{"formula": "B1 InP", "case": "-1% biaxial strain in the (110) plane", "xc": "HSE06", "calculated bandgap energy [eV]": 0.0, "lab value": "unstrained InP (phase not stated): band gap = 1.35 eV (direct, approximate)"}
{"formula": "In₂ScN₃", "sg": "P3m1", "case": "+1% biaxial strain in the (0001) plane", "xc": "r2SCAN", "calculated bandgap energy [eV]": 1.0}
{"formula": "Ca₄SeSF₄", "sg": "C2/m", "xc": "HSE06", "calculated bandgap energy [eV]": 4.2}
{"formula": "InGaPSb", "sg": "R3m", "xc": "r²SCAN+D3(BJ)", "calculated bandgap energy [eV]": 0.0}
{"formula": "LuLi₂O₆Br", "sg": "R3̄", "case": "at 8 GPa", "xc": "LDA", "calculated bandgap energy [eV]": 1.6}
{"formula": "ZnZr3", "sg": "P63/mmc", "xc": "r2SCAN", "calculated bandgap energy [eV]": 0.0}
{"formula": "WSeCl₄", "sg": "P1̄", "xc": "HSE06+D3(BJ)", "calculated bandgap energy [eV]": 2.3}
{"formula": "chalcopyrite AlAgTe₂", "case": "-0.8% uniaxial strain along [110]", "xc": "r2SCAN", "calculated bandgap energy [eV]": 1.7, "lab value": "unstrained AlAgTe2 (I-42d): band gap = 2.35 eV"}
{"formula": "Cd₂Ir", "sg": "Fm3̄m", "case": "on the lattice of IrIn2", "xc": "N12-SX", "calculated bandgap energy [eV]": 0.0}
{"formula": "brownmillerite-type In₂Sr₂O₅", "case": "+1% uniaxial strain along [001]", "xc": "HISS", "calculated bandgap energy [eV]": 3.0}
{"formula": "S", "sg": "C2221", "xc": "HSE06+D3(BJ)", "calculated bandgap energy [eV]": 2.8, "lab value": "S (Fddd): band gap = 2.65 eV (298 K)"}
{"formula": "V4Se3S5", "sg": "Cm", "xc": "HISS", "calculated bandgap energy [eV]": 0.0}